{"formula": "Sn4S5Se3", "sg": "P3m1, #156", "case": "Br replacing Se (site 3 of 3), 11.1% Br doping", "xc": "vdW-DF-C09", "theoretical widest gap near the Fermi level [eV]": 0.442, "theoretical gap between filled and empty levels [eV]": 0.000, "experiment": "undoped SnS1.25Se0.75 (alloy, P-3m1): optical gap 1.71 eV (300 K, piezoreflectance)"}